DFT results

Crystal  Symmetry  Case  Theory  Result  measured
alpha-CsCl  No. 221  -  r2SCAN0  Θ$_{D}$ 168 K  Debye temperature = 175 K
IrGe  No. 62  -  DFT (PBE)  cell volume per atom 16 Å^3/atom  volume = 15.37 Å³/atom (diffraction)
HgIn2Te4  I-42m  -  DFT-LDA  E$_{form}$ -0.2 eV/atom  -
Tl$_{3}$CuNb$_{2}$Se$_{12}$  No. 14  -  HSEsol  cell volume per atom 26 Å^3/atom  volume = 26.09 Å³/atom (175 K, diffraction)
Ba$_{2}$Cu$_{3}$O$_{4}$Cl$_{2}$  No. 139  -  rev-vdW-DF2  a-axis length 5.532 angstrom; lattice constant c 13.891 angstrom  a = 5.517, c = 13.808 Å (diffraction)
AlOCl  Pmmn  -  r2SCAN+D3  a-axis length 3.139 angstrom; lattice constant b 3.611 angstrom; lattice constant c 7.795 angstrom  a = 3.61, b = 3.62, c = 7.67 Å (diffraction, on the paper's own axes)
B2 CoAl  No. 221  -  optB88-vdW  E$_{form}$ -0.6 eV/atom  formation enthalpy = -26.4 kcal/mol, or -0.572 eV/atom (CsCl type)
ZnO  -  r2SCAN-optimized structure  HISS  computed direct gap E$_{g}$^dir 3.45 eV  band gap = 3.3 eV (hexagonal)
half-Heusler TiPtSn  No. 216  -  HSEsol  a-axis length 6.122 angstrom  a = 6.16 Å (diffraction)
NaYTe$_{4}$O$_{10}$  No. 133  -  DFT (PBE)  a-axis length 9.125 angstrom; lattice constant c 13.608 angstrom  a = 8.934, c = 13.485 Å (298 K, diffraction)
Na$_{2}$CdSnS$_{4}$  No. 5  structure relaxed with r2SCAN+rVV10  HISS  computed direct gap E$_{g}$^dir 3.46 eV  -
antifluorite Be2B  Fm-3m  -  PBE0  a-axis length 4.558 angstrom  a = 4.663 Å (anti-fluorite, 298 K)
NbRh3  Pm-3m  -  PBE+D3  a-axis length 3.853 angstrom  a = 3.857 Å (diffraction)
CdSnP$_{2}$ chalcopyrite  -  -  HSE06+D3  computed direct gap E$_{g}$^dir 1.37 eV  band gap = 1.17 eV
rock-salt HfC  No. 225  -  revPBE+D3  C$_{33}$ 543 GPa; C$_{44}$ 176 GPa; C$_{66}$ 176 GPa  C44 = 180 GPa
Nd$_{10}$OSe$_{14}$  No. 142  -  r2SCAN0  cell volume per atom 26 Å^3/atom  volume = 25.10 Å³/atom (293 K, diffraction)
EuIr$_{2}$Si$_{2}$  No. 139  -  r2SCAN+rVV10  cell volume per atom 17 Å^3/atom  volume = 16.78 Å³/atom (diffraction)
CdSb-type ZnSb  -  r2SCAN-optimized structure  hybrid DFT (HSE06)  computed band gap E$_{g}$ 0.6 eV  band gap = 0.5 eV (orthorhombic, indirect)
K2Mg(CO3)2  R-3m  -  PBE0, Reuss's bound, as under hydrostatic pressure  B$_{0}$ 46 GPa  bulk modulus = 57 GPa (single crystal, synchrotron single-crystal XRD in a diamond-anvil cell)
Magnéli phase W$_{10}$O$_{29}$  -  -  r2SCAN0  cell volume per atom 14 Å^3/atom  volume = 13.67 Å³/atom (diffraction)
cubic BaZrO3  Pm-3m  -  revPBE+D3  computed direct gap E$_{g}$^dir 3.46 eV  smallest direct gap = 4.86 eV (cubic perovskite, UV-visible transmittance)
PbCu$_{2}$O$_{2}$  No. 15  -  DFT (r2SCAN)  cell volume per atom 15 Å^3/atom  volume = 15.08 Å³/atom (diffraction)
Tl$_{2}$CeP$_{2}$S$_{7}$  No. 14  -  DFT (PBE)  cell volume per atom 28 Å^3/atom  volume = 25.06 Å³/atom (175 K, diffraction)
filled skutterudite CeFe₄P₁₂  Im3̄  -  rev-vdW-DF2  spin moment at the Ce site 0.00 μ_B  -